Computed values

1. ordered Cs0.5K0.5AgO2 in C2, No. 5: TM (remark: doubtful) m_e* 1.69 m_e
2. V5Ir in Cmmm, No. 65: HSE06 DOS near E_F (about ±0.2 eV) 0.539 states/eV per atom
3. Cs2CaH2F2 in I4/mmm, at 4 GPa: r²SCAN+D3(BJ) static k value 6.8
4. SiH3I in Pmn2_1, No. 31, at 3 GPa: rVV10 atomic volume 15.6 A^3/atom; vs lab value: SiH3I (P21/c) at ambient pressure: volume = 19.59 Å³/atom (diffraction)
5. Ba3Sc4O9 in R-3, +3% biaxial strain in the (11-20) plane: PBEsol (remark: doubtful: two programs disagree under PBEsol) strain energy 20.41 meV atom⁻¹
6. Mg2TaAlB8 in P6/mmm: rev-vdW-DF2 atomic volume 9.2 A^3/atom
7. CsNbOBrCl3 in P1, No. 1: PBEsol static k value 6.2
8. CoPt3O6 in Cmmm, No. 65, at 2 GPa: HSE06 (remark: not the ground state) total magnetic moment per atom 0.30 μB/atom
9. ordered Ba0.5Sr0.5ZnSn in P-3m1, No. 164: rev-vdW-DF2 DOS near E_F (about ±0.2 eV) 0.239 states/eV per atom
10. aluminium orthovanadate in F-43m, No. 216: PBEsol+U ν_H 0.393, longitudinal wave velocity of the polycrystalline aggregate 8.348 km s⁻¹, transverse acoustic velocity v_T in polycrystalline form 3.510 km s⁻¹, elastic Debye temperature θ_D 427.7 K
11. Mg4Zn2S4TeSe in Cm, +3% shear strain between [001] and [010]: LDA calculated E_g^dir 2.421 eV
12. chalcopyrite CdSiAs2 in I-42d: SOGGA calculated bandgap energy 0.69 eV; vs lab value: band gap = 1.6 eV
13. YRu2GeSi in I4mm: PBEsol atomic volume 16.8 A^3/atom
14. CsRb2AuF4 in Imm2: LDA calculated bandgap energy 1.06 eV
15. barium dioxide in Immm, No. 71: PBEsol static k value 12.5; vs lab value: BaO2 (I4/mmm): static permittivity = 10.7 (298 K, at 2 MHz)
16. full-Heusler MnRu2Sn: r2SCAN (remark: not the ground state) lowest zone-center optical phonon frequency (negative if imaginary) 178.7 cm-1